DFT results

| Crystal | Symmetry | System | Theory | Remark | Result | measured |
|---|---|---|---|---|---|---|
| YNi2Ge2 | I4/mmm | - | PBEsol | - | atomic volume 15.6 Å³ per atom | - |
| In₇GaSe₄S₄ | P3m1 | +3% biaxial strain parallel to (0001) | GW (G₀W₀@r2SCAN) | - | calculated Eg (direct) 0.997 eV | - |
| Ti6CoPt | I4/mmm | - | HSE06 | - | calculated bandgap 0.00 eV | - |
| Nb-Fe compound Nb₈Fe | Fmmm | - | PBEsol | - | atomic volume 16.6 Å³ per atom | - |
| Ni₂SiO₄ | Fd-3m | - | rigid-ion Morse (force field) | - | atomic volume 9.5 Å³ per atom | volume 9.30 Å³/atom (296 K, diffraction) |
| Lu-Ni-Ga compound LuNiGa₂ | Cmcm | - | SevenNet-l3i5 (machine-learned potential) | - | atomic volume 16.6 Å³ per atom | - |
| Fe6SiC2F6 | P-31m | on the lattice of Ti6SiC2F6 | HSE06 | - | calculated bandgap 0.00 eV | - |
| strontium zinc oxide (Sr₃ZnO₄) | Pm-3m | - | TM | - | formation enthalpy -2.29 eV atom⁻¹ | - |
| 3R-MoS2 | R3m | - | HSE06+D3 | doubtful | conduction-band effective mass 0.60 m_e | MoS2 (P63/mmc): electron mass 0.85 m_e (approximate, electron-doped surface layer, density of order 1e13 cm-2, ARPES) |
| strontium vanadium oxide (Sr₃V₂O₈) | C2 | +0.8% biaxial strain parallel to (001) | PBEsol | doubtful | conduction-band effective mass 2.03 m_e | - |
| NiCN2 | P63/mmc | - | mBEEF | not the ground state; doubtful | calculated bandgap 0.00 eV | - |
| rock-salt VN | Fm-3m | under 16 GPa | r2SCAN-L | - | near-Fermi-level density of states (DOS, window half-width ≈ 0.2 eV) 0.804 states/eV per atom; Fermi velocity averaged over the Fermi surface 4.412 10⁵ m/s | - |
| AuNiF6 | P3 | - | PBEsol | - | formation enthalpy -1.23 eV atom⁻¹ | - |
| C₁₄H₈Te₂ | P2₁/c | - | r2SCAN+D3(BJ) | - | conduction-band effective mass 1.80 m_e | - |
| CsKLaBiS₄ | P2/m | lattice fixed to that of CsKLaBiSe₄ | r2SCAN | doubtful | orientationally averaged effective hole mass (harmonic average) 0.937 m_e | - |
| Cs6TeSO8F2 | F-43m | +3% biaxial strain in the (111) plane, other dimensions held | PBEsol | - | conduction-band effective mass 0.90 m_e | - |